DFT results

[HSE06+D3] orthorhombic FeOCl in Pmmn, orthorhombic: cell volume per atom = 16 Å³ per atom [measured: volume 16.47 Å³/atom (diffraction)]